Simulation summary

| crystal | space group | theory | remark | result | lab value |
|---|---|---|---|---|---|
| MnAu3Ga | P21/m | SevenNet-0 (machine-learned potential) | - | G_Hill 7.69 GPa; Hill Young's modulus EH 22.52 GPa; ν (Hill average) 0.465; polycrystalline longitudinal elastic wave velocity vl 2.891 km/s; transverse elastic wave velocity in the polycrystal 0.745 km/s; elastic-constant Debye temperature TD 98.15 K | - |
| Mo₂NbTiO₆ | R3 | PET-OMat-S (machine-learned potential) | doubtful: it relaxed to a cell whose proportions differ from the given one's by over 8% | G_Hill 35.51 GPa; Hill Young's modulus EH 100.3 GPa; elastic stiffness c11 214.6 GPa; elastic stiffness c12 169.5 GPa; elastic stiffness c13 185.5 GPa; elastic stiffness c33 223.6 GPa | - |
| V₆Ta₄GeSi | P3̄m1 | PET-OMAD-S (machine-learned potential) | - | G_Hill 77.71 GPa; Hill Young's modulus EH 205.0 GPa; elastic stiffness c11 276.4 GPa; elastic stiffness c12 135.1 GPa; elastic stiffness c13 138.8 GPa; elastic stiffness c33 327.5 GPa | - |
| magnesium orthogermanate | Imma | MACE-MPA-0 (machine-learned potential) | - | G_Hill 87.59 GPa; Hill Young's modulus EH 218.6 GPa; ν (Hill average) 0.248; polycrystalline longitudinal elastic wave velocity vl 7.971 km/s; transverse elastic wave velocity in the polycrystal 4.614 km/s; elastic-constant Debye temperature TD 692.4 K | Mg2GeO4 (Pnma): transverse speed of sound = 4.22 km/s (polycrystal, 98.3% dense, 293 K, ultrasonic); Mg2GeO4 (olivine structure, Pnma): longitudinal speed of sound = 7.31 km/s (polycrystal, bulk density 4.038 g/cm3); Mg2GeO4 (spinel, Fd-3m): shear modulus = 110 GPa (single crystal, 298 K) |
| HgCdTe2 | P-4m2 | PBEsol | - | G_Hill 13.74 GPa; Hill Young's modulus EH 37.14 GPa; elastic stiffness c11 64.11 GPa; elastic stiffness c12 24.94 GPa; elastic stiffness c13 36.14 GPa; elastic stiffness c33 51.90 GPa | - |
| Co3Zn2B2 | Cmmm | MACE-MPA-0 (machine-learned potential) | - | G_Hill 81.51 GPa; Hill Young's modulus EH 213.1 GPa; ν (Hill average) 0.307; polycrystalline longitudinal elastic wave velocity vl 6.117 km/s; transverse elastic wave velocity in the polycrystal 3.228 km/s; elastic-constant Debye temperature TD 499.0 K | - |
| GaAl₅Ni₆ | Cmmm | MACE-MPA-0 (machine-learned potential) | - | G_Hill 63.37 GPa; Hill Young's modulus EH 169.0 GPa; ν (Hill average) 0.333; polycrystalline longitudinal elastic wave velocity vl 6.300 km/s; transverse elastic wave velocity in the polycrystal 3.150 km/s; elastic-constant Debye temperature TD 458.7 K | - |
| beryllium peroxide | Pa3̄ | PBEsol | - | G_Hill 169.3 GPa; Hill Young's modulus EH 401.9 GPa; elastic stiffness c11 363.6 GPa; elastic stiffness c12 138.8 GPa; elastic stiffness c44 222.8 GPa | - |
| NiRb₃H₆ | Fm3̄m | MACE-MPA-0 (machine-learned potential) | - | G_Hill 6.20 GPa; Hill Young's modulus EH 16.25 GPa; elastic stiffness c11 25.00 GPa; elastic stiffness c12 9.03 GPa; elastic stiffness c44 5.22 GPa; ν (Hill average) 0.311 | - |
| BiI2 | C2/m | r2SCAN+D3(BJ) | - | G_Hill 6.47 GPa; Hill Young's modulus EH 16.66 GPa; ν (Hill average) 0.287 | - |
| CoFeCaC₂ | I4̄m2 | PET-OMat-S (machine-learned potential) | - | G_Hill 68.65 GPa; Hill Young's modulus EH 176.1 GPa; elastic stiffness c11 300.9 GPa; elastic stiffness c12 103.1 GPa; elastic stiffness c13 61.07 GPa; elastic stiffness c33 198.5 GPa | - |
| ScKSSe | R3m | PBEsol | - | G_Hill 30.56 GPa; Hill Young's modulus EH 75.74 GPa; elastic stiffness c11 94.06 GPa; elastic stiffness c12 26.31 GPa; elastic stiffness c13 27.15 GPa | - |
| Co3Ni4Pt | P2/m | PET-OMat-S (machine-learned potential) | - | G_Hill 94.91 GPa; Hill Young's modulus EH 243.4 GPa; ν (Hill average) 0.282; polycrystalline longitudinal elastic wave velocity vl 5.343 km/s; transverse elastic wave velocity in the polycrystal 2.942 km/s; elastic-constant Debye temperature TD 432.7 K | - |
| Au2AlGaO4 | R-3m | PBEsol | - | G_Hill 66.40 GPa; Hill Young's modulus EH 177.7 GPa; elastic stiffness c11 283.0 GPa; elastic stiffness c12 102.2 GPa; elastic stiffness c13 111.4 GPa | - |
| Li₄BaGeSi₂ | P4/mmm | SevenNet-0 (machine-learned potential) | doubtful: it relaxed to a cell whose proportions differ from the given one's by over 8% | G_Hill 10.68 GPa; Hill Young's modulus EH 28.00 GPa; elastic stiffness c11 54.35 GPa; elastic stiffness c12 5.29 GPa; elastic stiffness c13 13.42 GPa; elastic stiffness c33 48.99 GPa | - |
| Ti₄Y₃GdO₁₂ | Pm | SevenNet-0 (machine-learned potential) | not the ground state | G_Hill 57.64 GPa; Hill Young's modulus EH 154.9 GPa; ν (Hill average) 0.344; polycrystalline longitudinal elastic wave velocity vl 6.536 km/s; transverse elastic wave velocity in the polycrystal 3.187 km/s; elastic-constant Debye temperature TD 468.0 K | - |